Simulation summary

We ran MEAM (force field) on Pt3Cu (Pmmm) (+2.4% uniaxial strain along [001]) and found that its volume is 14.5 Å³ per atom. In experiments on SrTiO3 (Pm-3m), the volume is 11.91 Å³/atom (diffraction). When strontium titanate (SrTiO3) (Amm2, No. 38) is calculated with DFT (PBEsol), the volume is 11.8 Å³ per atom. We ran PET-OMat-S (machine-learned potential) on TaNb2VN4 (tantalum niobium vanadium nitride) (R3m, No. 160) (at 4.5 GPa) and found that its volume is 10.4 Å³ per atom. When ordered Sn0.125Si0.375Ge0.5 (Pmm2, No. 25) (-3% biaxial strain parallel to (001)) is calculated with PET-OMat-S (machine-learned potential), the volume is 22.8 Å³ per atom. We ran r2SCAN meta-GGA on Pb3Si5C4Ge4 (P3m1) (at 5 GPa) and found that its volume is 17.9 Å³ per atom. We ran PET-OMat-S+D3(BJ) (machine-learned potential) on InGaPAs (P3m1, No. 156) (+0.5% biaxial strain parallel to (11-20)) and found that its volume is 24.4 Å³ per atom. Experimentally, Pt (Fm-3m) has a volume of 15.08 Å³/atom (diffraction). When Pt (Fm-3m) is calculated with DFT (PBE), the volume is 15.6 Å³ per atom. When ordered W0.5Mo0.5O3 (P21, No. 4) is calculated with WC, the volume is 13.6 Å³ per atom. When ordered Mg0.25Zn0.75O (Cc, No. 9) (-3% biaxial strain parallel to (001)) is calculated with DFT-LDA, the volume is 11.1 Å³ per atom. We ran r2SCAN meta-GGA on Nb2Cr2CN (P4mm, No. 99) (-2.25% biaxial strain parallel to (001)) and found that its volume is 10.9 Å³ per atom. We ran CHGNet 0.3.0 (machine-learned potential) on In4NAs3 (Pmm2, No. 25) (-1% biaxial strain parallel to (010)) and found that its volume is 25.3 Å³ per atom. When Cs2HgS2O6 (R-3m) is calculated with BLYP, the volume is 19.2 Å³ per atom. We ran DFT (PBE) on Ti2InCN2 (Cm, No. 8) and found that its volume is 11.1 Å³ per atom. When Nb2TiHfO8 (niobium titanium hafnium oxide) (Pmmm, No. 47) is calculated with PET-OMat-S (machine-learned potential), the volume is 12.1 Å³ per atom. As measured, NbN (Fm-3m) has a volume of 10.50 Å³/atom (diffraction). When δ-niobium nitride is calculated with PET-OMAD-S (machine-learned potential), the volume is 10.5 Å³ per atom. We ran DFT (PBE) on CaCdHg6S8 (calcium cadmium mercury sulfide) (P-42m, No. 111) and found that its volume is 27.4 Å³ per atom.